Mg2Ge3O8, (100)-oriented film, slab thickness of about 10 Å, indexed in the ordered cell, Mg atoms nearest the surface replaced with Zn | HSE06@PBE | VBM depth below vacuum: 8.28 eV
HfWO4 (P-1), (100) surface, 5.0 Å film | LDA | VBM depth below vacuum: 3.59 eV
orthorhombic SnS (Pnma), (010) facet, film thickness 8.0 Å | PBEsol | VBM depth below vacuum: 5.16 eV [lab value: SnS (Pnma): ionisation energy = 4.71 eV (single crystal, 300 K, XPS)]
orthorhombic Cd3SeTe2 (Imm2), (010) facet, film thickness 6.9 Å | HSE06@PBE | VBM depth below vacuum: 5.91 eV
wurtzite InAs, (10-10) facet, film thickness 3.8 Å | HSE06 | VBM depth below vacuum: 5.47 eV [lab value: InAs (F-43m): ionisation energy = 5.31 eV (photothreshold)]
wurtzite CdS, (11-20) facet, film thickness 6.2 Å | PBEsol | VBM depth below vacuum: 6.09 eV [lab value: CdS (P63mc): ionisation energy = 7.26 eV (photoemission)]
tetragonal GeO2, (100) facet, film thickness 4.4 Å | PBE | VBM depth below vacuum: 8.58 eV
orthorhombic CuSrO2, (001) facet, film thickness 4.0 Å | optB86b-vdW | VBM depth below vacuum: 4.42 eV
BiSnSbS4, 2D form | PBE (remark: doubtful) | VBM depth below vacuum: 5.86 eV
rhombohedral SnPb4Se5 (R-3m), (010) facet, film thickness 8.6 Å | LDA | VBM depth below vacuum: 4.74 eV
monoclinic ordered Cd0.75Zn0.25S0.5Se0.5 (Cm), (010) facet, film thickness 4.2 Å | LDA | VBM depth below vacuum: 6.07 eV
orthorhombic HfSrO3 (Pnma), (100) facet, film thickness 5.8 Å | r2SCAN+D3(BJ)-ATM | VBM depth below vacuum: 5.14 eV
GaAlO3, (100) film, about 12 Å thick (on the ordered crystal's own axes), with Sc for the outermost Al | PBE | VBM depth below vacuum: 6.51 eV
Sb2O2BrI (P4mm), sheet, 1 layer | PBE+D3(BJ) (remark: doubtful) | VBM depth below vacuum: 6.32 eV
rhombohedral ordered GaSe0.5S0.5 (R3m), 2D form, 3L | r2SCAN+D3(BJ) (remark: doubtful) | VBM depth below vacuum: 5.39 eV
GeSe, sheet | revPBE | VBM depth below vacuum: 4.09 eV
monoclinic ordered Sn0.5Ge0.5Te (Cm), (010) facet, film thickness 6.4 Å | PBEsol | VBM depth below vacuum: 4.52 eV
monoclinic HfO2, (001) facet, film thickness 5.3 Å | LDA | VBM depth below vacuum: 7.44 eV
orthorhombic SnSi2Ge3 (Pmn21), (100) facet, H-passivated thin film, t = 8.1 Å | PBEsol | VBM depth below vacuum: 4.58 eV
ordered Ga0.5Al0.5N, (11-20)-oriented film, thickness ≈ 8 Å, In substituted for the outermost Ga | PBEsol | VBM depth below vacuum: 5.27 eV
hexagonal SiC (P-6m2), 2D form, 1-layer-thick film | PBE0@PBE | VBM depth below vacuum: 5.85 eV [lab value: SiC (phase not stated): ionisation energy = 6.46 eV (p-type; sum of electron affinity and band gap)]
tetragonal ZrO2 (P42/nmc), (100) facet, film thickness 10.8 Å | r²SCAN | VBM depth below vacuum: 6.02 eV
monoclinic PtSnSe4 (P2/m), 2D form, 1-layer-thick film | optB88-vdW | VBM depth below vacuum: 5.79 eV
ZnO, (10-10) facet, film thickness 8.5 Å | PBE | VBM depth below vacuum: 5.82 eV [lab value: ionisation energy = 7.82 eV ((10-10) face)]